First-principles data

HfMoPt8 (P-1) (-1.2% uniaxial strain along [001]) was studied in GGA-PBEsol, where its lattice parameter a equals 4.851 Å, its cell parameter along the b axis equals 4.849 Å, its unit-cell edge length c equals 7.274 Å, its calculated density equals 19.94 g/cm3, its mean nearest-neighbour (NN) spacing equals 2.730 Å and its smallest first-neighbour distance of molybdenum equals 2.735 Å.
T2-V5B2Si (+2.4% uniaxial strain along [100]) was studied in PET-OMat-S (machine-learned potential), where its V/N equals 11.4 Å³ per atom. Experimentally, unstrained V5B2Si (I4/mcm) has a volume of 11.38 Å³/atom (diffraction).
NaMnO2 (sodium manganese dioxide) (P2/c, monoclinic) (-2.4% biaxial strain in the (010) plane) was studied in GGA-PBEsol (remark: doubtful), where its me* equals 1.89 m_e.
CaCl2-type calcium bromide (Pnnm, orthorhombic) (+2.4% biaxial strain in the (100) plane) was studied in GGA-PBEsol, where its me* equals 0.48 m_e.
Within rev-vdW-DF2, ZnPbO2 (P4mm, tetragonal) (-3% uniaxial strain along [100]) is found to have an energy difference ΔE with respect to the unstrained lattice of 0.404 meV per atom and a uniaxial stress (tension positive) of -0.325 GPa.
Within SevenNet-l3i5+D3(BJ) (machine-learned potential), YAl3O6 (R3, rhombohedral) is found to have a C44 of 95.16 GPa, a Voigt-Reuss-Hill Poisson ratio ν_VRH of 0.276, a longitudinal sound velocity vl (polycrystalline) of 8.412 km/s, a polycrystalline shear wave velocity of 4.681 km/s and a Debye temperature from elastic constants of 727.9 K.
Within DFT-LDA, Li3Cd (Fm-3m, cubic) is found to have a C44 of 23.29 GPa and a Voigt-Reuss-Hill Poisson ratio ν_VRH of 0.335.
Within GGA-PBEsol, SD-Li2PNO2 (+2% biaxial strain in the (010) plane) (remark: doubtful) is found to have a hole effective mass (harmonic mean over directions) of 5.469 m_e.
InGaO3 (Cm) was studied in CHGNet 0.3.0 (machine-learned potential), where its V/N equals 12.6 Å³ per atom. In the lab, InGaO3 (P63/mmc) shows a volume of 11.42 Å³/atom (diffraction).
Within GW (G0W0@PBEsol), cubic barium zirconate (Pm-3m, cubic) (-0.75% biaxial strain in the (001) plane) is found to have a calculated Eg (direct) of 5.004 eV. Experiment gives unstrained BaZrO3 (cubic perovskite, Pm-3m) a smallest direct gap of 5.3 eV (Gamma-Gamma).
Within HSE03, a sheet of GeSSe (on the lattice of PtSSe) is found to have a calculated Eg (direct) of 1.283 eV.
Within GGA-PBE, FeCoPd4 (Pnma, orthorhombic) is found to have a largest single-site spin moment (m_max) of 3.110 μB.
Within GGA-PBE, Sc2GaAl3N6 (Cm, monoclinic) (+1% biaxial strain in the (100) plane) is found to have a V/N of 10.0 Å³ per atom.
Within GGA-PBE, NbFeAl (Cm, monoclinic) is found to have a largest single-site spin moment (m_max) of 1.770 μB.
LiMoS2 (R-3m, rhombohedral) was studied in PET-OMAD-S (machine-learned potential), where its compression modulus equals 81 GPa.
Within SevenNet-l3i5 (machine-learned potential), fcc copper is found to have a V/N of 11.8 Å³ per atom. In the lab, it shows a volume of 11.60 Å³/atom (diffraction).
GeSi2C3 (P3m1, trigonal) was studied in GGA-PBEsol, where its V/N equals 11.3 Å³ per atom.
Within PBE0@PBE, Ga3AlO6 (R3, rhombohedral) (-1.5% biaxial strain in the (0001) plane) is found to have a calculated Eg (direct) of 5.740 eV. In the lab, Al0.5Ga1.5O3 (alloy, monoclinic beta, C2/m) shows a band gap of 5.15 eV (film, XPS energy loss onset).
Within GGA-PBEsol, PbSi3C2Ge2 (Amm2) is found to have an average DOS within approximately ±0.2 eV of the Fermi level of 0.248 states/eV per atom.
Within GGA-PBE, BaLaGaO4 (I4mm) is found to have a C13 of 85.78 GPa, a C44 of 51.80 GPa, a Voigt-Reuss-Hill Poisson ratio ν_VRH of 0.300, a longitudinal sound velocity vl (polycrystalline) of 5.240 km/s, a polycrystalline shear wave velocity of 2.802 km/s and a Debye temperature from elastic constants of 380.9 K.
Within GGA-PBEsol, GeHf2N4 (Pm, monoclinic) is found to have a Hf-site bond length averaged over the 4 nearest neighbours of 2.049 Å.
Within PET-MAD-S 1.6 (machine-learned potential), ThGeSe (I4/mmm, tetragonal) is found to have a V/N of 24.3 Å³ per atom.
Within WC, BaCaTi2O6 (P4mm) (on the lattice of BaSrTi2O6) is found to have a me* of 0.66 m_e.
Within PET-MAD-S 1.6 (machine-learned potential), RbCuTiN2 (P-4m2, tetragonal) (+3% uniaxial strain along [100], other dimensions held) is found to have an energy difference ΔE with respect to the unstrained lattice of 6.824 meV per atom and a uniaxial stress (tension positive) of 4.396 GPa.